{"formula": "MgMnFeS₃", "sg": "P1", "xc": "r2SCAN+rVV10", "volume [Å³ per atom]": 16.6}
{"formula": "CoTiO4", "sg": "I41md", "xc": "r2SCAN+U", "volume [Å³ per atom]": 9.6}
{"formula": "2H-YCuO₂", "xc": "r2SCAN", "volume [Å³ per atom]": 15.3}
{"formula": "Ag₂TiWO₆", "sg": "C2/c", "case": "spin-unpolarized", "xc": "r2SCAN", "volume [Å³ per atom]": 13.3}
{"formula": "Ru₃Rh", "sg": "P6₃/mmc", "xc": "PBEsol", "volume [Å³ per atom]": 13.4}
{"formula": "Rb2K2ZrPo4", "sg": "C2/c", "xc": "r2SCAN", "volume [Å³ per atom]": 47.5}
{"formula": "BiInNbTe₅", "sg": "P3", "xc": "r2SCAN+rVV10", "volume [Å³ per atom]": 32.5}
{"formula": "NaCu₂O₃", "sg": "Cmmm", "xc": "r2SCAN+U", "volume [Å³ per atom]": 11.8}
{"formula": "In11C20F17", "sg": "P1", "xc": "r2SCAN+rVV10", "volume [Å³ per atom]": 14.6}
{"formula": "Co₃Si₅", "sg": "P4̄n2", "xc": "r2SCAN", "volume [Å³ per atom]": 11.8}
{"formula": "Zr₂VSi", "sg": "P4̄2₁m", "xc": "r2SCAN", "volume [Å³ per atom]": 18.2}
{"formula": "BiCuNi₂O₆", "sg": "Pnma", "xc": "r2SCAN+U+rVV10", "volume [Å³ per atom]": 11.2}
{"formula": "Ti5Mn3C", "sg": "P4/mmm", "xc": "PBEsol", "volume [Å³ per atom]": 12.7}
{"formula": "Sc₆Ga₂O", "sg": "Fm3̄m", "xc": "PBEsol", "volume [Å³ per atom]": 18.0}
{"formula": "VCo4H5", "sg": "I4/m", "xc": "r2SCAN", "volume [Å³ per atom]": 6.3}
{"formula": "Co2In2Si3", "sg": "P-3m1", "xc": "r2SCAN", "volume [Å³ per atom]": 16.1}
{"formula": "AuInHfO₅", "sg": "P2₁", "xc": "r2SCAN", "volume [Å³ per atom]": 12.6}
{"formula": "Pd₅Ag₂Si₃", "sg": "P4/mmm", "xc": "r2SCAN", "volume [Å³ per atom]": 15.9}
{"formula": "Ti₃Mn₆Al₂Ge₂", "sg": "R3̄m", "xc": "PBEsol", "volume [Å³ per atom]": 12.4}
{"formula": "Mg₂SnGeP₄", "sg": "I4̄", "xc": "HSEsol", "volume [Å³ per atom]": 23.0}
{"formula": "MgBeTe₂", "sg": "R3m", "xc": "r2SCAN+rVV10", "volume [Å³ per atom]": 27.7}
{"formula": "AuZn₂Bi", "sg": "P2₁/m", "xc": "r2SCAN+rVV10", "volume [Å³ per atom]": 20.4}
{"formula": "Ga₂MoO₆", "sg": "Pbcn", "xc": "r2SCAN+rVV10", "volume [Å³ per atom]": 10.3}
{"formula": "GaRuNbO6", "sg": "P-1", "xc": "r2SCAN", "volume [Å³ per atom]": 10.7}
{"formula": "Ti7B3", "sg": "P21/m", "xc": "r2SCAN", "volume [Å³ per atom]": 13.3}
{"formula": "MnCoGa2", "sg": "P4/mmm", "measured": "MnCoGa2 (Fm-3m): volume = 12.47 Å³/atom (diffraction)", "xc": "r2SCAN", "volume [Å³ per atom]": 12.8}
{"formula": "In₂O₃", "sg": "R3̄", "case": "spin-unpolarized", "measured": "In2O3 (R-3c): volume = 12.61 Å³/atom (diffraction)", "xc": "r2SCAN+U", "volume [Å³ per atom]": 13.2}
{"formula": "ZnScNb₂N₅", "sg": "Cm", "xc": "r2SCAN", "volume [Å³ per atom]": 12.1}
{"formula": "Rb₅ZnGeBr₃", "sg": "P2₁/m", "xc": "r2SCAN", "volume [Å³ per atom]": 39.3}
{"formula": "W3Pb", "sg": "C2/m", "xc": "r2SCAN", "volume [Å³ per atom]": 19.5}
{"formula": "VSe", "sg": "P6₃/mmc", "measured": "volume = 16.59 Å³/atom (diffraction)", "xc": "r2SCAN+rVV10", "volume [Å³ per atom]": 18.1}
{"formula": "NiReO4", "sg": "I41md", "xc": "r2SCAN+U", "volume [Å³ per atom]": 10.6}